Calculated properties

MACE-MPA-0 (machine-learned potential) run on SiSn (P63mc) finished: mean atomic volume = 27.4 Å³ per atom
PET-OMat-S (machine-learned potential) run on TaNb2Ru9 (Cmmm, No. 65), +1.6% biaxial strain in the (100) plane, other dimensions held finished: E_strained − E_unstrained = 13.15 meV per atom, ⟨σ∥⟩ (tension positive) = 8.559 GPa
DFT (PBE) run on YbMg2SbBi (P3m1, No. 156), -2.25% uniaxial strain along [0001] finished: lowest zone-center optical phonon frequency (negative if imaginary) = 65.61 1/cm
DFT (LDA) run on La2RuTiO6 (Fm-3m, No. 225), at 5 GPa finished: mean atomic volume = 11.4 Å³ per atom
PET-MAD-S 1.6 (machine-learned potential) run on Zr6CN5 (C2/m, No. 12), +0.5% biaxial strain in the (010) plane finished: E_strained − E_unstrained = 1.101 meV per atom, ⟨σ∥⟩ (tension positive) = 2.678 GPa
GFN1-xTB (tight binding) run on rock-salt InAs (Fm-3m), +1.6% biaxial strain in the (111) plane, other dimensions held (remark: without LO-TO splitting) finished: highest Γ-point phonon frequency = 194 1/cm; vs measured: unstrained InAs (zincblende, F-43m): highest zone-centre phonon = 217.4 cm⁻¹ (300 K, polarized micro-Raman)
MACE-MPA-0 (machine-learned potential) run on Mg4PbP2As2 (P4/mmm) finished: lowest zone-center optical phonon frequency (negative if imaginary) = -75.52 1/cm
DFT (LDA) run on InGa2P3 (Cm, No. 8) finished: mean atomic volume = 21.4 Å³ per atom
DFT (r2SCAN) run on InAl2Sb3 (I-4m2, No. 119) finished: theoretical E_gap = 1.23 eV
DFT (r2SCAN) run on Hg3Fe4O6F6 (I-42m, No. 121) finished: maximum atom-resolved spin moment = 3.840 Bohr magnetons
GFN1-xTB (tight binding) run on ordered Si0.5Ge0.5 (Cm, No. 8) finished: K0 = 77 GPa
rigid-ion Morse (force field) run on ordered Sn0.5Si0.5O2 (Cmmm, No. 65), -1.2% biaxial strain in the (010) plane finished: E_strained − E_unstrained = 6.430 meV per atom, ⟨σ∥⟩ (tension positive) = -8.760 GPa
mBJ run on monoclinic WO3 (P21/c) (remark: doubtful) finished: orientationally averaged effective hole mass (harmonic average) = 1.903 m0
mBJ run on Ga2Al2SnO8 (C2/m, No. 12), +3% uniaxial strain along [001], other dimensions held finished: conduction-band effective mass = 0.42 m0
hybrid DFT (HSE06) run on GaSb3Te6, freestanding sheet (remark: doubtful: the step to a band edge, which was taken from another method's bands, may not hold here) finished: theoretical smallest direct gap = 0.754 eV
DFT (LDA) run on GeF2 (Fm-3m, No. 225) (remark: without LO-TO splitting) finished: highest Γ-point phonon frequency = 270 1/cm
DFT (PBEsol) run on ordered Zr0.5Ti0.5O2 (P-4m2, No. 115), at 20 GPa (remark: doubtful) finished: conduction-band effective mass = 0.88 m0
HSE06@PBE run on CsAu3Se2 (P-3m1, No. 164), -2.25% biaxial strain in the (10-10) plane, other dimensions held finished: theoretical E_gap = 1.82 eV
PBE0 run on antiperovskite Sr3NSb finished: theoretical smallest direct gap = 1.699 eV; vs measured: band gap = 1.15 eV (powder, diffuse reflectance)
DFT (LDA) run on CuAlO2 (P4/mmm, No. 123) (remark: doubtful) finished: N(E) within ~0.2 eV of EF = 0.255 states/eV per atom
DFT (r2SCAN) run on BP (F-43m, No. 216), on the lattice of BAs finished: conduction-band effective mass = 0.31 m0; vs measured: unstrained BP (zincblende, F-43m): electron mass = 0.67 m_e (300 K)
DFT (PBEsol) run on Bi2FeAlO6 (R3, No. 146), +2% biaxial strain in the (0001) plane (remark: not the ground state) finished: mean atomic volume = 12.1 Å³ per atom
DFT (LDA) run on SnReO5 (Amm2, No. 38) (remark: doubtful) finished: ΔHf = -1.78 eV atom⁻¹
DFT (r2SCAN) run on GeHf5N8 (I-4, No. 82) finished: ΔHf = -1.40 eV atom⁻¹